First-principles data

- Ba2ZnCl6 (space group P21): r²SCAN crystallographic density D_x 3.63 g cm⁻³, energy relative to competing phases 26 meV/atom, atomization energy per atom 3.89 eV atom⁻¹
- cubic Hf3N4: r²SCAN calculated E_g 1.36 eV [experiment: band gap = 1.8 eV (cubic (c-Hf3N4))]
- Pd overlayer on Rh/Ir(111) (+1.5% applied strain): VASP (RPBE) d-band center -1.86 eV, E_exch with layer 2 (minimum) 0.50 eV, OH adsorption energy relative to the scaling line 0.05 eV, overpotential for O₂ reduction 0.724 V
- lithium–oxygen complex in 20 nm thick Al1Ga19In16N36: VASP (HSE06 on PBE+U geometries) energy of the defect level above the VB edge 0.7459 eV, electron capture barrier 0.105 eV, log₁₀ of the Shockley-Read-Hall (SRH) carrier lifetime -8.20 s, log₁₀ IQE at 10 A/cm² -1.28 %
- P in Si(001) under I at Δμ = −0.48 eV: r²SCAN excess surface free energy per unit area 0.831 J/m², clearing threshold in Δμ -1.11 eV, phase-boundary distance 0.51 eV
- H3C–Si(NH)–O–Si(O)–OCH3 dimers at +2% strain: r2SCAN ΔSCF with a full core hole ΔE_B(N 1s) -1.53 eV, Si 2p chemical shift for the right-hand atom 2.19 eV
- parascandolaite (KMgF3): r2SCAN+rVV10 mean atomic volume 12.4 A^3/atom [experiment: volume = 12.70 Å³/atom (diffraction)]
- Sr4PNI2 (space group P2/m): r²SCAN net magnetization 0.00 Bohr magnetons per atom
- Zr-W-Tc compound ZrWTc2 (space group Fm-3m), (100) slab: r2SCAN+rVV10 vacuum work function 3.48 eV
- K2ZnGe2O6 (space group C222_1): r²SCAN net magnetization 0.00 Bohr magnetons per atom
- (101) LaBO3 surface (space group Pnma): r2SCAN+rVV10 surface energy per unit area 1.00 J/m²
- Pb3ZnP5O9N5 (space group P1): r²SCAN net magnetization 0.00 Bohr magnetons per atom